{"compound": "Co₃O₂F₄", "space_group": "C2/m", "method": "r2SCAN+U", "calculated bandgap energy [eV]": 0.1}
{"compound": "Pd₇SbAs₂", "space_group": "I4/mmm", "method": "r²SCAN", "calculated bandgap energy [eV]": 0.0}
{"compound": "Cs₃Pu₂Cl₇ (cesium plutonium chloride)", "space_group": "I4/mmm", "method": "HSE", "calculated bandgap energy [eV]": 1.0}
{"compound": "BaGa₂SiSe₆", "space_group": "P1", "method": "HSE", "calculated bandgap energy [eV]": 3.0, "expt.": "BaGa2SiSe6 (alloy, R3): band gap 2.88 eV"}
{"compound": "FePd2Ag", "space_group": "P4/mmm", "method": "r²SCAN", "calculated bandgap energy [eV]": 0.0}
{"compound": "RbCuC₂ (rubidium copper carbide)", "space_group": "P4₂/mmc", "method": "r²SCAN", "calculated bandgap energy [eV]": 2.0}
{"compound": "C₂₈H₂₄N₆NiO₄S₄", "space_group": "P1̄", "method": "HSE", "calculated bandgap energy [eV]": 1.7}
{"compound": "chalcopyrite TlCuSe₂", "method": "HSE", "calculated bandgap energy [eV]": 0.0}
{"compound": "C₉H₈ClCoN₃O₃", "space_group": "Cc", "method": "HSE", "calculated bandgap energy [eV]": 3.5}
{"compound": "Sb₄Te₃", "space_group": "R3̄m", "method": "r2SCAN+rVV10", "calculated bandgap energy [eV]": 0.0}
{"compound": "Cs2NaGaCl6", "space_group": "P-3m1", "method": "HSE", "calculated bandgap energy [eV]": 4.8}
{"compound": "Sr₆FeRu₂O₁₂ (strontium iron ruthenium oxide)", "space_group": "C2/m", "method": "r2SCAN+U", "calculated bandgap energy [eV]": 0.0}
{"compound": "Ra₃MgTaNbO₉", "space_group": "P3m1", "method": "HSE", "calculated bandgap energy [eV]": 4.6}
{"compound": "Ir2CoGa", "space_group": "Fm-3m", "method": "HSE", "calculated bandgap energy [eV]": 0.0}
{"compound": "Ag₂PtF₈ (silver platinum fluoride)", "space_group": "C2/m", "method": "HSE", "calculated bandgap energy [eV]": 2.0}
{"compound": "GaSb₄F₁₃", "space_group": "I4̄", "method": "HSE", "calculated bandgap energy [eV]": 5.8}
{"compound": "Ag₃PSe₄", "space_group": "I4̄2m", "method": "HSE", "calculated bandgap energy [eV]": 1.3}
{"compound": "Sc-Mg-Pd compound ScMgPd", "space_group": "P6̄2m", "method": "r²SCAN", "calculated bandgap energy [eV]": 0.0}
{"compound": "C₁₆H₁₁BrO₂", "space_group": "P1̄", "method": "HSE", "calculated bandgap energy [eV]": 3.5}
{"compound": "gallium(II) sulfide", "space_group": "Pnnm", "method": "HSE", "calculated bandgap energy [eV]": 2.6, "expt.": "GaS (P63/mmc): band gap 2.55 eV (derivative of transmittance and reflectance spectra)"}
{"compound": "EuRh₂Si₂ (europium rhodium silicide)", "space_group": "I4/mmm", "method": "HSE", "calculated bandgap energy [eV]": 0.0}
{"compound": "α-platinum(IV) iodide", "method": "HSE", "calculated bandgap energy [eV]": 1.4}
{"compound": "Rb₂Na₂PuSe₄ (rubidium sodium plutonium selenide)", "space_group": "C2/m", "method": "HSE", "calculated bandgap energy [eV]": 1.4}
{"compound": "AgIrS2", "space_group": "P2/c", "method": "HSE", "calculated bandgap energy [eV]": 1.6}
{"compound": "WOI₂Br₂", "space_group": "C2/m", "method": "HSE", "calculated bandgap energy [eV]": 0.3}
{"compound": "Cs₂Ni₃InF₁₂ (cesium nickel indium fluoride)", "space_group": "R3̄m", "method": "HSE", "calculated bandgap energy [eV]": 0.0}
{"compound": "Rb₃Ac₂USe₆ (rubidium actinium uranium selenide)", "space_group": "C2/m", "method": "HSE", "calculated bandgap energy [eV]": 1.4}
{"compound": "Na₂Mn₂VSe₄ (sodium manganese vanadium selenide)", "space_group": "C2/m", "method": "HSE", "calculated bandgap energy [eV]": 2.6}
{"compound": "Ba₂AlUS₆ (barium aluminum uranium sulfide)", "space_group": "Fm3̄m", "method": "HSE", "calculated bandgap energy [eV]": 1.6}
{"compound": "Ba₄Sr₄Cu₅Co₃O₂₄", "space_group": "P1", "method": "HSE", "calculated bandgap energy [eV]": 0.0}
{"compound": "SrCuMg(PO4)2", "space_group": "P-1", "method": "HSE", "calculated bandgap energy [eV]": 4.3}
{"compound": "Ba₂Sc₂O₅ (barium scandium oxide)", "space_group": "P4/mmm", "method": "HSE", "calculated bandgap energy [eV]": 3.0}